With mBJ, we obtain for Cd2Mg6S5Se3 (P3m1) a hole mass (harmonic mean over directions) of 0.613 m_e. Calculations on In8Se7S (P3m1) (+1.5% shear strain between [11-20] and [0001]) with MACE-MPA-0+D3(BJ) (machine-learned potential) yield an energy relative to the unstrained cell of 0.199 meV/atom and a shear stress of 0.145 GPa. Calculations on Ti2CaBaO6 (No. 123) (under 8 GPa) with GGA-PBEsol yield a volume of 11.5 Å³/atom. Calculations on WMoCaBaO8 (No. 82) with GGA-PBE yield a calculated smallest direct gap of 3.886 eV. Calculations on Nb5TaP6 (No. 44) (ε_biax = +1.2% in the (010) plane) with optB88-vdW yield a calculated band gap of 0.00 eV. Calculations on Co5Cu (P-6m2) (+1.5% biaxial strain in the (0001) plane) with GGA-PBE yield a net moment of 1.33 μB/atom. Calculations on Mo3WS4Se4 (No. 156) (ε_biax = -2% in the (0001) plane) with GFN1-xTB (tight binding) (remark: doubtful: it relaxed to a cell whose proportions differ from the given one's by over 8%) yield a calculated smallest direct gap of 1.144 eV. Calculations on Sc2Y2AlN5 (R3m) with GGA-PBEsol yield an energy of formation of -1.75 eV/atom. With PET-OMat-S (machine-learned potential), we obtain for BST 50/50 (No. 107) (ε_biax = -2% in the (100) plane) an energy relative to the unstrained cell of 8.246 meV/atom and a mean in-plane stress, positive in tension of -5.317 GPa. Calculations on body-centered tetragonal indium metal (under 3 GPa) with r²SCAN (remark: doubtful) yield a volume of 24.7 Å³/atom. Measurements on In (I4/mmm) at ambient pressure find a volume of 26.02 Å³/atom (diffraction). With WC, we obtain for molybdenum monophosphide (No. 194) a density of states within about 0.2 eV of the Fermi level of 0.430 states/eV per atom. With GGA-PBEsol, we obtain for Ga2Sc3N5 (No. 12) a lattice constant a of 9.690 Å, a lattice constant b of 4.438 Å, a lattice constant c of 6.796 Å, a density of 5.402 g/cm³, a mean distance to the nearest neighbour of 2.114 Å and a β of the conventional cell of 133.6 °.